Calculated properties

Within r2SCAN+rVV10, (XeF2)(TeF6) [R-3] is found to have a mass density of 3.66 g/cm3, a ΔE vs. competing phases of 44 meV/atom and a crystal binding energy relative to isolated atoms of 2.67 eV/atom. Within r2SCANh, monoclinic Li$_3$Pr$_4$CuMo$_8$O$_{32}$ [C2] is found to have a mass density of 5.20 g/cm3 and a ΔE vs. competing phases of 38 meV/atom. Within r2SCAN, Cu3Au-type TiIr$_3$ is found to have an average energy of a set of vacancies of 3.07 eV. Bi2CdO4 [C2/m] was studied in r2SCAN+rVV10, where its volume per atom equals 17 Å³/atom. When Bi2CdO4 (I41/amd) is measured, the volume is 17.49 Å³/atom (293 K, diffraction). Within r2SCAN+rVV10, the (10$\bar{1}$0) surface plane of wurtzite AlSb [P6$_3$mc] is found to have an ionization potential (IP) of 5.0 eV. Measurements on AlSb (F-43m) find an ionisation energy of 5.2 eV. Within r2SCAN+rVV10, monoclinic AuPO$_3$ [C2/c] is found to have a volume per atom of 15 Å³/atom. Within HSE06 with spin-orbit coupling where it matters, at 300 K, orthorhombic Be$_2$Ga$_5$P$_5$Se$_2$ [Pmn2$_1$] is found to have a HSE06 density-of-states hole mass m$_{dh}$ of 0.56 m_0. CaAg2(CO3)2 [R-3] was studied in HSE06, where its calculated smallest direct gap equals 3.79 eV and its calculated band gap with SOC equals 3.27 eV. rhombohedral BaPb$_7$Zr$_7$TcO$_{24}$ [R3] was studied in HSE06, where its calculated bandgap equals 3.2 eV. Within r2SCAN+rVV10, Na3TaSe4 [P-421c] is found to have a mass density of 4.62 g/cm3, a ΔE vs. competing phases of 14 meV/atom and a crystal binding energy relative to isolated atoms of 3.96 eV/atom. Pr2CCl2 [R-3m] was studied in r2SCAN+rVV10, where its volume per atom equals 25 Å³/atom. The (10$\bar{1}$) surface plane of monoclinic Cu$_2$Ta$_4$O$_{11}$ [C2/c] was studied in r2SCAN+U, where its surface formation energy equals 1.2 J m⁻². Within RPBE, the (001) surface of Ru4Ir6Sb11Te9 [P1] is found to have a RPBE adsorption energy of OH of 0.98 eV, a RPBE adsorption energy of OOH of 4.02 eV and a RPBE adsorption energy difference (OH minus OOH) of -3.03 eV. Within HSE06, rhombohedral ordered Ga$_{0.5}$Al$_{1.5}$O$_3$ [R3] is found to have a calculated smallest direct gap of 6.96 eV, a mass density of 4.68 g/cm3 and a ΔE vs. competing phases of 13 meV/atom. As measured, Ga0.5Al1.5O3 (alloy, R-3c) has a band gap of 7.88 eV (film, XPS energy-loss onset). The (001) surface plane of tetragonal Sr$_4$AcAsSe$_4$ [I4/mmm] was studied in r2SCAN+rVV10, where its ionization potential (IP) equals 3.5 eV. trigonal Pt$_2$Hf$_7$N$_6$ [P$\bar{3}$m1] was studied in r2SCAN (remark: with spin-orbit coupling), where its ΔE vs. competing phases equals 131 meV/atom.